Compound, Space group, Case, Functional, Remark, Clamped-ion dielectric permittivity ε(∞), measured
double perovskite WCoBa2O6, -, -, revPBE, -, 6.83, -
Ruddlesden-Popper TiSr2O4, -, -, revPBE, -, 4.94, "electronic permittivity 4.5 (powder, infrared reflectivity fit)"
orthorhombic FeGdO3, -, -, HSEsol, -, 5.19, -
cubic SrF2, -, r2SCAN-optimized structure, r²SCAN with independent particles and G0W0's gap, -, 2.01, electronic permittivity 2.07 (fluorite)
inverse spinel Fe2MgO4, Imma, -, HSEsol, -, 4.76, -
orthorhombic ZnBi2B2O7, Pba2, -, HSE06, -, 4.02, -
cubic GaP, -, -, HSE06, -, 8.92, electronic permittivity 9.1 (300 K)
lawrencite (FeCl2), R-3m, structure optimized with r2SCAN+rVV10+U, r²SCAN+U+rVV10 with independent particles and G0W0's gap, -, 3.87, -
orthorhombic KClO4, Pnma, -, LDA, -, 2.43, -
monoclinic Ga2MgS4, C2/c, -, r²SCAN0, -, 4.78, -
cubic GaSb, -, lattice parameters and atomic positions from r2SCAN+rVV10, r²SCAN, -, 15.2, electronic permittivity 14.4 (optical dielectric constant)
NaCl-type NaI, -, lattice parameters and atomic positions from r2SCAN+rVV10, r²SCAN, -, 3.21, electronic permittivity 3.08 (low temperature)
TbPO4, I41/amd, -, PBE+D3, -, 3.31, -
cubic WNa2O4, -, -, r²SCAN, -, 2.73, -
fergusonite NbLaO4, -, -, B3LYP, -, 3.98, -
α-TeO2, P4_12_12, -, revPBE+D3, -, 5.91, "electronic permittivity 5.38 (alpha, tetragonal paratellurite, single crystal, along c, 300 K, FT-IR reflectance)"
rock-salt PbSe, Fm-3m, -, PBE+D3, -, 21.9, electronic permittivity 25.2 (rock-salt)
orthorhombic VMg2BiO6, Pnma, lattice parameters and atomic positions from r2SCAN+rVV10, r²SCAN, -, 3.81, -
tetragonal Li2B4O7, I4_1cd, -, RPBE, it relaxed far from the starting structure, 2.45, -
zinc-blende CuBr, -, -, HSE06, -, 4.16, electronic permittivity 4.4 (optical dielectric constant)
hexagonal Cs2W3O12Te, P6_3, -, HSE06, -, 3.75, -
orthorhombic ZnTm2BaO5, Pnma, lattice parameters and atomic positions from r2SCAN+rVV10, r²SCAN, -, 4.18, -
cubic double perovskite WZnBa2O6, -, -, PBE, -, 4.91, -
Al2Be3Si6O18 beryl, -, lattice parameters and atomic positions from r2SCAN+rVV10, r²SCAN, -, 2.42, -